Task: estimate the PBEsol+SOC result for defect chalcopyrite MnGa2Se4.
Answer: magnetic moment 0.7 μB/atom

Q: What does MACE-MPA-0 (machine-learned potential) give for MgCN2 (space group #194) (strained +2.25% in shear between [1-100] and [0001])?
A: The energy relative to the unstrained cell is 0.190 meV/atom and the shear stress is 0.243 GPa.

Q: What does HSE06+BSE give for pyrite-type SiN2 ((001) biaxial strain, ε = -2.4%)?
A: The refractive index at 589 nm with excitons is 2.318.

Q: What does HSE06+D3(BJ) give for YZnAsS (space group #166)?
A: The elastic constant C13 is 54.57 GPa, the elastic constant C33 is 111.2 GPa, the elastic constant C44 is 38.86 GPa and the Poisson's ratio (Hill average) is 0.317.

Task: estimate the r2SCAN result for the lithium zinc phosphide LiZnP (space group #216) (under 3 GPa pressure).
Answer: theoretical smallest direct gap 2.434 eV

Task: estimate the HSE06 result for the tantalum boride TaB2 (space group #59).
Answer: density of states within about 0.2 eV of the Fermi level 0.335 states/eV per atom, shear modulus (Hill average) 166.4 GPa, Young's modulus (Hill average) 412.6 GPa, Poisson's ratio (Hill average) 0.240, longitudinal speed of sound in a polycrystal 6.718 km/s and transverse speed of sound in a polycrystal 3.930 km/s
When TaB2 (P6/mmm) is measured, the shear modulus is 228 GPa (powder) and the Young's modulus is 550 GPa.

Q: What does PET-MAD-S 1.6 (machine-learned potential) give for the Zn-In-Al compound ZnInAl3 (space group #8)?
A: The volume is 19 Å³/atom.

Task: estimate the PBEsol result for the Y-Cd-Cu compound YCdCu (space group #107) (cell parameters taken from YAgCu).
Answer: resistivity times mean free path, ρλ (in the basal plane) 13.10 10⁻¹⁶ Ω m² and resistivity times mean free path, ρλ (along c) 20.78 10⁻¹⁶ Ω m²

Task: estimate the MACE-MPA-0 (machine-learned potential) result for the Mo-Rh-Ag compound Mo2Rh3Ag3 (space group #38).
Answer: formation energy 0.3 eV/atom

Q: What does r2SCAN give for ordered Sn0.5Ge0.5O2 (space group #47) (under uniaxial strain of +4.5% in the [100] direction)?
A: The lowest optical phonon at the zone centre (negative if imaginary) is 96.90 cm⁻¹.

Q: What does PBEsol give for the Hf-Ti-Zn compound HfTi2Zn3 (space group #164)?
A: The bulk modulus is 127 GPa.

Q: What does PBEsol give for Mg2AuAlTe4 (space group I-42m) (remark: doubtful)?
A: The mean electronic relative permittivity is 8.206 and the long-wavelength refractive index (mean over directions) is 2.865.

Task: estimate the PBEsol result for Ta2Mo2C3 (space group R3m).
Answer: formation energy -0.4 eV/atom

Q: What does MACE-MPA-0 (machine-learned potential) give for LiAgB2Se4 (space group #82)?
A: The elastic constant C44 is 30.59 GPa, the Poisson's ratio (Hill average) is 0.348, the longitudinal speed of sound in a polycrystal is 4.329 km/s, the transverse speed of sound in a polycrystal is 2.091 km/s and the elastic Debye temperature is 263.0 K.

Q: What does MACE-MPA-0+D3(BJ) (machine-learned potential) give for Sc2SiGeTe6 (space group #146)?
A: The elastic constant C44 is 14.76 GPa and the Poisson's ratio (Hill average) is 0.237.

Task: estimate the TPSSh result for the sodium calcium magnesium arsenide Na2CaMgAs2 (space group #115).
Answer: theoretical band gap 1.6 eV

Q: What does B1WC give for ordered Mg0.5Cd0.5O (space group #160) ((0001) biaxial strain, ε = +3.6%)?
A: The theoretical band gap is 2.0 eV.

Task: estimate the rev-vdW-DF2 result for LaAg2Al2 (space group I4/mmm).
Answer: density of states within about 0.2 eV of the Fermi level 0.586 states/eV per atom

Task: estimate the LDA result for ZrSeTe (space group #186).
Answer: density of states within about 0.2 eV of the Fermi level 0.259 states/eV per atom

Q: What does SevenNet-0 (machine-learned potential) give for Cs2PdClBr3 (space group #38)?
A: The shear modulus (Hill average) is 3.47 GPa, the Young's modulus (Hill average) is 9.06 GPa, the Poisson's ratio (Hill average) is 0.304, the longitudinal speed of sound in a polycrystal is 1.866 km/s, the transverse speed of sound in a polycrystal is 0.990 km/s and the elastic Debye temperature is 93.79 K.

Q: What does MACE-MPA-0+D3(BJ) (machine-learned potential) give for Ba3P2O2Te6 (space group P-3m1) (remark: without LO-TO splitting)?
A: The highest zone-center phonon is 1002 cm-1.

Task: estimate the r2SCAN result for the Rh-Pt-Al compound Rh4PtAl5 (space group #123).
Answer: volume 13 Å³/atom

Q: What does TM give for the Mn-Fe-Co compound MnFe2Co3 (space group #123) ((110) biaxial strain, ε = +2.4%)?
A: The magnetic moment is 2.3 μB/atom.

Task: estimate the DD-PBE0 result for IrSCl (space group #156).
Answer: theoretical band gap 2.4 eV